DFT results

At the r2SCAN+U level, trigonal MnInAlF6 (P312, #149) shows a shear elastic modulus of 11.8 GPa, an elastic modulus of 32.4 GPa, a Poisson's ratio of 0.37, a density of 3.58 g/cm3, a bulk modulus (K) of 35.8 GPa and a universal anisotropy index A^U of 1.3.
At the r2SCAN meta-GGA level, ScCo4P2 (P42/mnm) shows a free-carrier plasma frequency of 2.24 eV, an RMS Fermi velocity of 2.28 ×10⁵ m/s, a bulk resistivity × electron mean free path of 24.2 ×10⁻¹⁶ Ω m², a minimum plasma frequency of 1.77 eV, a largest principal value of ω_p of 2.96 eV and a product of resistivity and electron mean free path along the most favourable axis of 16.1 ×10⁻¹⁶ Ω m².
At the r2SCAN with spin–orbit coupling level, Cs3BiF6 (P21/c) shows an electronic band gap at the r2SCAN+SOC level of 4.52 eV.
According to r2SCAN meta-GGA, SrSn4 (Imma) has an average atomic basin volume of strontium from Bader analysis of 20.2 Å^3 and an average atomic basin volume of tin from Bader analysis of 31.2 Å^3.
At the r2SCAN meta-GGA level, NaReO4 (I41/a) shows a splitting of the top two valence bands of 0.00 eV.
At the r2SCAN meta-GGA level, Zr3Ag (Pm-3n) shows a cell volume per atom of 21 Å³/atom. Experimentally, Zr3Ag (P4/mmm) has a volume of 20.78 Å³/atom (diffraction).
At the r2SCAN+rVV10 shifted to the HSE06 gap level, monoclinic In2CrGeSe6 (C2/c, #15) shows a calculated energy difference ΔE (absorption onset minus band gap) of 0.02 eV, an energy at which direct absorption first reaches 10 per micrometre of 1.29 eV, a coefficient of direct absorption for 589 nm light of 22 per μm and a limiting efficiency of a 0.5-micrometre-thick solar cell based on the direct absorption spectrum of 12.8 %.
According to r2SCAN+rVV10, hexagonal BaPdBi (P6_3/mmc, #194) has a L* (CIELAB colour) of 75, a colour parameter a* of -9, a b* (CIELAB color) of 26 and a metric chroma C*_ab of 28.
According to r2SCAN shifted to the HSE06 gap, tetragonal AgAl3As2Se2 (P-4m2, #115) has a calculated energy difference ΔE (absorption onset minus band gap) of 0.09 eV, an energy at which direct absorption first reaches 10 per micrometre of 3.53 eV, a coefficient of direct absorption for 589 nm light of 0.61 per μm and a limiting efficiency of a 0.5-micrometre-thick solar cell based on the direct absorption spectrum of 17.4 %.
At the r2SCAN meta-GGA level, monoclinic FrRbAt2O6 (Pm, #6) shows an electron band mass of 0.47 m_e.
According to r2SCAN meta-GGA, Y5IrAu2 (Pbam) has a free-carrier plasma frequency of 2.15 eV, an RMS Fermi velocity of 2.32 ×10⁵ m/s, a bulk resistivity × electron mean free path of 28.9 ×10⁻¹⁶ Ω m², a minimum plasma frequency of 1.77 eV, a largest principal value of ω_p of 2.72 eV and a product of resistivity and electron mean free path along the most favourable axis of 23.2 ×10⁻¹⁶ Ω m².
At the r2SCAN meta-GGA level, hexagonal BaCu2Ge (P6_3/mmc, #194) shows a cell volume per atom of 22 Å³/atom.
At the r2SCAN meta-GGA level, orthorhombic Mg5In (Cmmm, #65) shows a L* (CIELAB colour) of 95, a colour parameter a* of 0.00, a b* (CIELAB color) of 0.00 and a metric chroma C*_ab of 0.00.
At the HSE06 hybrid DFT level, monoclinic BaPrAlSe4 (P2_1/m, #11) (remark: 4f levels left out) shows a calculated smallest direct band-gap energy E_g,dir of 2.26 eV.
At the r2SCAN with spin–orbit coupling level, monoclinic C7H6MnN4O2 (P2_1/c, #14) shows a magnetocrystalline anisotropy coefficient of 0.016 MJ/m³ and an E_MAE of 0.020 meV per magnetic atom.
According to r2SCAN meta-GGA, tetragonal HfMnCo2Ir2Ga2 (P-4m2, #115) has a minimum Co–Ga interatomic distance of 2.56 Å, a minimum Mn–Co interatomic distance of 2.56 Å, a minimum Ir–Ga interatomic distance of 2.58 Å, a minimum Mn–Ir interatomic distance of 2.58 Å and a minimum Hf–Ir interatomic distance of 2.66 Å.
At the r2SCAN meta-GGA level, monoclinic Ba3Pt2Zn4 (C2/m, #12) shows a free-carrier plasma frequency of 3.14 eV, an RMS Fermi velocity of 4.00 ×10⁵ m/s, a bulk resistivity × electron mean free path of 22.3 ×10⁻¹⁶ Ω m², a minimum plasma frequency of 2.33 eV, a largest principal value of ω_p of 3.70 eV and a product of resistivity and electron mean free path along the most favourable axis of 17.2 ×10⁻¹⁶ Ω m².
According to r2SCAN meta-GGA, Zr3Ni6As5 (Pmmn) has a cell volume per atom of 15 Å³/atom.
According to r2SCAN meta-GGA, tetragonal RhPd3Cu2 (P4/mmm, #123) has a μ_0M_s of 0.25 T and a spin polarization of the density of states at the Fermi level of -33 %.
At the r2SCAN meta-GGA level, PdPtB (Fdd2) shows a DOS at E_F of 0.28 per eV per atom.
According to r2SCAN meta-GGA, monoclinic SrTiGeO5 (C2/c, #15) has a Ti 3d electron count per atom (filled states) of 1.9, an occupied Ti 3d band center relative to the valence band maximum of -2.83 eV, a Ge 4s electron count per atom (filled states) of 0.5, an occupied Ge 4s band center relative to the valence band maximum of -6.77 eV, a Ge 4p electron count per atom (filled states) of 1.0 and an occupied Ge 4p band center relative to the valence band maximum of -3.89 eV.
At the r2SCAN+U level, monoclinic Sr2Ti2O5 (Cc, #9) shows a hole effective mass along a direction 14° from [10−1] of 3.7 m_e, a hole eff. mass (b direction) of 7.0 m_e and a hole effective mass at 29° from the normal to the ab plane of 10 m_e.
At the r2SCAN+rVV10 level, Cs4HI2Br (P2/m) shows a m*_DOS (electrons) of 0.87 m_e, a N_c at 300 K of 2e+19 per cm³, an energy distance from the lowest conduction band to the next of 0.00 eV, a m_h* of 12 m_e, a valence band DOS mass of 8.7 m_e and a 300 K effective density of valence-band states N_V of 6.5e+20 per cm³.
At the r2SCAN+rVV10 shifted to the HSE06 gap level, Na2SnGeP2 (P3m1) shows a calculated energy difference ΔE (absorption onset minus band gap) of 0.88 eV, an energy at which direct absorption first reaches 10 per micrometre of 2.52 eV, a coefficient of direct absorption for 589 nm light of 3.8 per μm and a limiting efficiency of a 0.5-micrometre-thick solar cell based on the direct absorption spectrum of 12.8 %.